crystal  space group  case  method  remark  result  experiment
ordered Mg0.6Hg0.4O  I4/mmm  -  DFT (LDA)  doubtful: it includes the strain energy of another functional's geometry  ΔHf -2.15 eV per atom  -
Mg3BN3 (magnesium boron nitride)  P63/mmc  +0.75% biaxial strain in the (0001) plane  DFT-r2SCAN  -  volume 12.5 Å³ per atom  unstrained Mg3BN3 (P63/mmc): volume 12.46 Å³/atom (diffraction)
intermetallic TaRh3  P63/mmc  -  DFT-r2SCAN  -  N(E) within ~0.2 eV of EF 0.645 states/eV per atom  -
RbCuZnSe2 (rubidium copper zinc selenide)  Cmme  -  DFT-PBEsol  -  ΔHf -0.65 eV per atom  -
PbP  R3m  -  r2SCAN+rVV10  -  volume 28.0 Å³ per atom  -
SrMgSF2  P4mm  -  PET-MAD-S 1.6 (machine-learned potential)  -  GH 30.14 GPa; VRH-averaged elastic modulus E 77.88 GPa; elastic stiffness coefficient c11 137.2 GPa; elastic stiffness coefficient c12 46.51 GPa; elastic stiffness coefficient c13 52.46 GPa; elastic stiffness coefficient c33 54.76 GPa  -
W2Se3Te  P3m1  +1.5% biaxial strain in the (0001) plane  HLE16  -  computed Eg 0.66 eV  -
Sr4ZnCd  Cmmm  -  r2SCAN+SOC  -  N(E) within ~0.4 eV of EF 0.852 states/eV per atom  -
In7P6As  R3m  -  DFT-PBEsol  -  volume 25.8 Å³ per atom  -
YAuS2 (yttrium gold sulfide)  C2/m  -  DFT-PBEsol  -  max. Γ phonon freq. (computed cell) 406.1 cm^-1  -
intermetallic Mg4AuSn  I422  -  AM05+SOC  -  N(E) within ~0.2 eV of EF 0.410 states/eV per atom  -
Ba2CN2BrI  Cm  at 3 GPa  DFT-PBEsol  -  volume 25.2 Å³ per atom  -
BaMgBiF (barium magnesium bismuth fluoride)  P4/nmm  +2% biaxial strain in the (001) plane  DFT-HSE06  -  computed Eg 1.52 eV  unstrained BaMgBiF (LaOAgS-type (1111) tetragonal, P4/nmm): band gap 0.9 eV (powder, diffuse reflectance)
CrRh4CuGa2  P4/mmm  at 5 GPa  DFT-HSE06  -  net spin moment 0.00 μ_B/atom  -
CoGaGe (cobalt gallium germanide)  F-43m  -  DFT (LDA)  -  wavenumber of the lowest-lying optical phonon at the Brillouin zone centre (negative if imaginary) 189.5 cm^-1  -
ordered SrS0.25Se0.75  R-3m  -  DFT-HSE06  -  computed direct band gap 3.725 eV  -